At the r²SCAN level, Mg2NiPd3Al2 (space group I4mm) shows an atomic volume of 14.5 A^3/atom. According to BLYP, MgZnO2 (space group P-4m2) (under uniaxial strain of -1% in the [001] direction) has an atomic volume of 12.7 A^3/atom. According to r²SCAN, chalcopyrite CdGeP2 (space group I-42d) (-1% uniaxial strain along [001]) has an atomic volume of 22.4 A^3/atom. Measurements on unstrained CdGeP2 (I-42d) find a volume of 22.15 Å³/atom (diffraction). According to OFR2, TiTa2Nb3 (space group P4/mmm) has a density of states within about 0.2 eV of the Fermi energy of 1.659 states/eV per atom. According to GGA-PBEsol, CoNi3Cu2In2 (space group Fmmm) has a magnetic moment of 0.09 μB per atom. At the GGA-PBEsol level, Ba4N2BrI (space group R-3m) shows a single-crystal elastic constant C13 of 28.20 GPa, a single-crystal elastic constant C33 of 79.41 GPa, a single-crystal elastic constant C44 of 21.52 GPa, a Voigt-Reuss-Hill Poisson ratio ν_VRH of 0.309, a vL (polycrystal) of 3.449 km s⁻¹ and a vt (polycrystal) of 1.814 km s⁻¹. According to DFT-LDA, BaRaZrSnO6 (space group F-43m) has a calculated VBM–CBM gap of 4.25 eV. According to r²SCANh+SOC, HfZrGe2O8 (space group Cm) has an atomic volume of 12.1 A^3/atom.